{"formula": "Fe₅SSi₂", "sg": "I4/mmm", "xc": "r2SCAN meta-GGA", "formation enthalpy [eV/atom]": -0.21}
{"formula": "ordered W₀.₅Mo₀.₅S₂", "sg": "Pmm2", "xc": "HSE06 hybrid DFT", "calculated smallest direct gap [eV]": 2.20, "calculated E_gap with SO coupling [eV]": 1.76, "expt.": "W0.5Mo0.5S2 (alloy, 2H, P63/mmc): smallest direct gap = 1.94 eV (80 K, reflectance spectroscopy); W0.5Mo0.5S2 (alloy, P63/mmc): band gap = 1.4 eV (photoluminescence at ambient conditions)"}
{"formula": "V6ZnIn", "sg": "P4/mmm", "xc": "r2SCAN meta-GGA", "maximum atomic magnetic moment μ_max [Bohr magnetons]": 1.87, "net magnetization [T]": 0.00, "abs(P(EF)) [%]": 0.00, "energy advantage of parallel spin alignment over the best alternative arrangement [meV per magnetic atom]": -211}
{"formula": "FeGaMg", "sg": "P4₁22", "xc": "r2SCAN meta-GGA", "formation enthalpy [eV/atom]": -0.12}
{"formula": "F₃HO₃Si₂", "sg": "P3", "xc": "r2SCAN meta-GGA", "magnetic moment per atom [μ_B/atom]": 0.00}
{"formula": "Co₁₁GePt₄", "sg": "I4/mmm", "xc": "r2SCAN meta-GGA", "crystal density [g/cm³]": 12.64, "signed distance to the hull of all other phases (positive above) [meV per atom]": 58, "cohesive energy (E_coh) [eV/atom]": 5.00, "density of states at the Fermi energy [per eV per atom]": 0.71}
{"formula": "Fe₅Pd", "sg": "Cmmm", "xc": "r2SCAN meta-GGA", "maximum atomic magnetic moment μ_max [Bohr magnetons]": 3.12, "net magnetization [T]": 2.25, "abs(P(EF)) [%]": 54, "energy advantage of parallel spin alignment over the best alternative arrangement [meV per magnetic atom]": 156}
{"formula": "SrGe2VO6", "sg": "Pbcn", "xc": "r2SCAN+U", "crystal density [g/cm³]": 4.96, "signed distance to the hull of all other phases (positive above) [meV per atom]": 52}
{"formula": "Ge₂Mo₃", "sg": "P-1", "xc": "r2SCAN meta-GGA", "crystal density [g/cm³]": 9.52, "signed distance to the hull of all other phases (positive above) [meV per atom]": 86, "cohesive energy (E_coh) [eV/atom]": 5.00, "density of states at the Fermi energy [per eV per atom]": 0.53}
{"formula": "Cl₃CsIn(311)", "sg": "Fm-3m", "xc": "r2SCAN meta-GGA", "remark": "perhaps lowered by a distortion", "specific surface energy [J m⁻²]": 0.17}
{"formula": "ordered In₀.₅Ga₀.₅VO₃", "sg": "C2/m", "xc": "PET-OMat, harmonic, on a structure that the potential relaxed and DFT didn't", "lowest Γ-point optical phonon frequency from a machine-learned potential (negative if imaginary) [cm-1]": 64, "ω_max(Γ) (MLIP, no LO-TO splitting) [cm-1]": 688, "minimum phonon frequency over cell-doubling q-points with a machine-learned interatomic potential (negative values denote imaginary frequencies) [cm-1]": 33, "frequency of the most unstable phonon mode with a machine-learned interatomic potential (negative, or 0 if all modes are stable) [cm-1]": 0, "highest phonon frequency from a machine-learned interatomic potential [cm-1]": 688, "average phonon frequency from a machine-learning interatomic potential [cm-1]": 357}
{"formula": "zirconium oxide (ZrO₂)", "sg": "I4/m", "case": "(110) slab", "xc": "r2SCAN meta-GGA", "ionisation energy [eV]": 7.78}